At the PET-MAD-S 1.6 (machine-learned potential) level, V2NbTaPbO11 in R3m, No. 160 ((0001)-plane biaxial strain: -2%) shows a volume of 14.9 Å³/atom.

According to WC, A15 Mo3Si has a volume of 14.5 Å³/atom. In experiments on it, the volume is 14.61 Å³/atom (diffraction).

According to MACE-MPA-0 (machine-learned potential), Zn2MgO3 in P-3m1, No. 164 ((0001)-plane biaxial strain: +0.8%) has a volume of 10.1 Å³/atom.

According to PET-OMat-S (machine-learned potential), TaHf3SiGe in Aem2, No. 39 has a volume of 18.4 Å³/atom.

At the r2SCAN meta-GGA level, BiTi2Sb3 in Fmm2, No. 42 ((001)-plane biaxial strain: +1%) shows a volume of 22.6 Å³/atom.

According to r2SCAN meta-GGA, Bi2LaHg2Ag in P-3m1, No. 164 has a volume of 27.3 Å³/atom.

At the DFT (PBEsol) level, pyrochlore Zr2La2O7 ((001)-plane biaxial strain: +2%) shows a volume of 14.4 Å³/atom. When unstrained Zr2La2O7 (Fd-3m) is measured, the volume is 14.35 Å³/atom (diffraction).

At the HISS level, TiMoSi2C4 in P3m1 shows a volume of 11.4 Å³/atom.